Formula & Space group & Functional & Volume [Å³ per atom] & expt. \\
\hline
hafnium tin oxide (HfSnO$_4$) & P2/c, monoclinic & r2SCAN+U & 12.1 & - \\
V2GeC & P63/mmc & r²SCAN & 11.7 & - \\
La3Ga3Al & Imm2 & r2SCAN+rVV10 & 26.3 & - \\
lithium vanadium chloride (LiVCl$_4$) & C2/m, monoclinic & r2SCAN+rVV10 & 20.7 & - \\
radium calcium oxide (RaCa$_2$O$_3$) & P$\bar{3}$m1, trigonal & r²SCAN & 16.6 & - \\
yttrium copper silicide (YCuSi) & P6$_3$/mmc, hexagonal & GGA-PBEsol & 18.0 & volume 18.49 Å³/atom (diffraction) \\
calcium copper sulfide (CaCu$_2$S$_2$) & P$\bar{3}$m1, trigonal & r2SCAN+rVV10 & 16.9 & - \\
L10 MnIr & P4/mmm & r²SCAN & 13.6 & volume 13.53 Å³/atom (diffraction) \\
AlSiCN & Pmn2$_1$, orthorhombic & HSE & 10.3 & - \\
ZnFe$_2$Sb$_2$O$_8$(OH)$_2$ & P2$_1$/c, monoclinic & r2SCAN+U & 12.0 & - \\
SrNi$_2$Sn$_2$ intermetallic & P4/nmm, tetragonal & r2SCAN+rVV10 & 20.4 & - \\
tantalum niobium selenide (Ta$_3$NbSe$_2$) & P4mm, tetragonal & r2SCAN+rVV10 & 18.9 & - \\
calcium platinum oxide (Ca$_2$PtO$_4$) & I4/mmm, tetragonal & r²SCAN & 12.9 & - \\
magnesium aluminum oxide (MgAl$_6$O$_{10}$) & Cm, monoclinic & r2SCAN0 & 9.1 & - \\
RhSbTe & P2$_1$3, cubic & r²SCAN & 22.3 & - \\
AlPO$_4$ (aluminum orthophosphate) & I$\bar{4}$, tetragonal & r2SCAN+rVV10 & 14.8 & volume 12.94 Å³/atom (diffraction) \\
IrAu7 & Fm-3m & r²SCAN & 17.0 & - \\
Sr2RuN2 & I4/mmm & r²SCAN & 19.2 & - \\
Fe$_5$Co intermetallic & P4/mmm, tetragonal & r²SCAN & 11.6 & - \\
Ti4SnSe8 & R-3m & r2SCAN+rVV10 & 23.9 & - \\
SrIn$_2$S$_4$ (strontium indium sulfide) & Fddd, orthorhombic & r2SCANh & 26.2 & volume 25.66 Å³/atom (diffraction) \\
PtSi (platinum silicide) & P2$_1$2$_1$2$_1$, orthorhombic & LDA & 14.7 & PtSi (Pnma): volume 14.95 Å³/atom (diffraction) \\
barium copper germanide (BaCuGe) & P$\bar{6}$m2, hexagonal & r²SCAN & 26.0 & - \\
Y$_4$Sb$_3$Te & Pmmm, orthorhombic & GGA-PBEsol & 28.5 & - \\